Simulation summary

compound	symmetry	case	lab value	theory	remark	result
NbCo6Ni5	Cmmm	-	-	SevenNet-l3i5 (machine-learned potential)	without LO-TO splitting	top optical phonon 296 cm⁻¹
Sr2LuInTe4	Imma	C2/m atomic arrangement with 46% mixed pairs	-	PBEsol	-	volume 33.2 Å³ per atom
BaLa2Nb2O9	I4/mmm	-	-	DD-RSH-CAM	-	onset of strong absorption (10 per μm) 5.149 eV; reflectance at 589 nm 13.14 %; refractive index at 589 nm 2.137; extinction coefficient at 589 nm 0.000; refractive index at 193 nm 2.739; extinction coefficient at 193 nm 0.611
Pb2GeHgTe4	Cmmm	-	-	vdW-DF3-opt2	-	density of states within about 0.2 eV of the Fermi level 0.369 states/eV per atom
B7N3P3As	Imm2	-	-	r2SCAN	-	energy of formation -0.28 eV per atom
CdSbO2F	P21/m	-	-	MS-B86bl	doubtful	mean electron mass 0.82 electron masses
LiIrSn2	Cmcm	-	-	PET-OMat-S (machine-learned potential)	doubtful: it relaxed to a cell whose proportions differ from the given one's by over 8%	volume 20.4 Å³ per atom
Ba2GeS3	C2/c	-	-	LDA	-	mean electron mass 0.57 electron masses
Cd2Hg5S7	R3m	-	-	PET-OMat-S (machine-learned potential)	-	shear modulus (Hill average) 16.46 GPa; Young's modulus (Hill average) 44.50 GPa; elastic constant C11 73.21 GPa; elastic constant C12 42.18 GPa; elastic constant C13 34.04 GPa; elastic constant C33 84.10 GPa
Sc3HfCo4	Pmmm	(001) plane strained biaxially by -0.75%	-	BEEF-vdW	-	density of states within about 0.2 eV of the Fermi level 0.430 states/eV per atom; spin polarisation near the Fermi level 46.65 %; largest spin moment on one atom 0.607 μB
C6H8N8S8	C2/m	at 3 GPa	-	sX-LDA	-	theoretical band gap 0.00 eV
PdIn5	P4/mmm	uniaxial strain ε = -0.75% along [110]	-	r2SCAN+rVV10	-	volume 24.6 Å³ per atom
C8H12N4	P-1	-	volume = 9.86 Å³/atom (183 K, diffraction)	rVV10	-	volume 9.2 Å³ per atom
Tm2O2S (thulium oxysulfide)	P-3m1	-	-	PBEsol+U	doubtful: the run may have ended in a false, metastable or unconverged electronic or spin state	theoretical band gap 0.00 eV
MnGaGe	P4/nmm	(001) plane strained biaxially by +1%	unstrained MnGaGe (Cu2Sb type, P4/nmm): saturation moment per atom = 0.553 μB	PBEsol	-	net moment 0.56 μB per atom
Nb2WVSe8	Cmmm	-	-	r2SCAN+rVV10	-	volume 22.4 Å³ per atom
Ga7N3Sb2As2	P1	-	-	PBEsol	-	density of states within about 0.4 eV of the Fermi level 0.115 states/eV per atom
MnFeCo4Ga2	R-3m	R-3m order with 100% unlike pairs	-	PBEsol	-	net moment 1.14 μB per atom
Mg2Ni10As3P	C2	+1.5% biaxial strain in the (010) plane	-	PBEsol	-	density of states within about 0.4 eV of the Fermi level 0.616 states/eV per atom; energy relative to the unstrained cell 3.494 meV/atom; mean in-plane stress, positive in tension 3.049 GPa
wolframite-type indium orthoniobate	-	(001) plane strained biaxially by -2%	-	DD-RSH-CAM	-	theoretical smallest direct gap 6.120 eV
Mg5Ag6Al	Immm	with the lattice vectors of Mg5Ag6In	-	HISS	-	density of states within about 0.4 eV of the Fermi level 0.234 states/eV per atom
NiF3	Pm-3m	on the lattice of TiF3	-	r2SCAN	-	bulk modulus 29 GPa
Y3AlTe6	R-3	at 4 GPa	-	HSE06	-	lattice constant a 7.186 Å; lattice constant c 19.76 Å; density 5.972 g/cm³; mean distance to the nearest neighbour 2.834 Å; shortest distance from Te to its first shell of neighbours 2.762 Å; longest distance from Te to its first shell of neighbours 3.039 Å
CdAl2Te4	P-42m	-	-	LDA	-	theoretical band gap 1.43 eV
HfPtS4	P1	at 1.5 GPa	-	r2SCAN0	-	theoretical smallest direct gap 2.480 eV
Mg6Pd2AlGa	Pmm2	-1% uniaxial strain along [010]	-	r2SCAN	-	lattice constant a 4.502 Å; lattice constant b 7.837 Å; lattice constant c 5.364 Å; density 3.995 g/cm³; mean distance to the nearest neighbour 2.599 Å; shortest distance from Ga to its first shell of neighbours 2.501 Å
B1 common salt	-	-	shear modulus = 14.6 GPa, Young's modulus = 38 GPa (polycrystal, 298 K), C11 = 48.7 GPa (halite, single crystal), C12 = 12.9 GPa (cubic, 298 K), C44 = 13 GPa (single crystal), Poisson's ratio = 0.255 (isotropic average of measured elastic constants)	SevenNet-0 (machine-learned potential)	-	shear modulus (Hill average) 13.86 GPa; Young's modulus (Hill average) 35.22 GPa; elastic constant C11 48.98 GPa; elastic constant C12 13.87 GPa; elastic constant C44 11.83 GPa; Poisson's ratio (Hill average) 0.271
ordered Sr0.5Ca0.5O	P-3m1	-	-	MACE-MPA-0 (machine-learned potential)	-	shear modulus (Hill average) 47.76 GPa; Young's modulus (Hill average) 122.5 GPa; elastic constant C11 176.4 GPa; elastic constant C12 76.02 GPa; elastic constant C13 23.65 GPa; elastic constant C33 247.6 GPa
Nb2Pt3S4Se6	P3m1	-	-	rev-vdW-DF2	-	density of states within about 0.4 eV of the Fermi level 0.388 states/eV per atom
SrGe4Se4S	Immm	-	-	HSE06	-	density 5.130 g/cm³; mean distance to the nearest neighbour 2.792 Å; lattice constant a 4.039 Å; lattice constant b 5.708 Å; lattice constant c 20.39 Å; mean distance from the Ge site to its 6 nearest neighbours 2.840 Å
CoPt3Cu4	C2/m	-	-	SevenNet-l3i5 (machine-learned potential)	-	bulk modulus 202 GPa
Co2TaSi2	I4/mmm	-1.2% biaxial strain in the (100) plane	-	SG4	-	density of states within about 0.2 eV of the Fermi level 0.479 states/eV per atom; energy relative to the unstrained cell 4.659 meV/atom; mean in-plane stress, positive in tension -4.946 GPa